How well do first-principles methods describe Ba3Ge4 (Cmmm)?

Volume. Measurements give 31.12 Å³/atom (diffraction). Calculations give 31.57 Å³/atom with r2SCAN, 30.36 Å³/atom with PBEsol and 31.34 Å³/atom with PET-MAD-S 1.6 (machine-learned potential).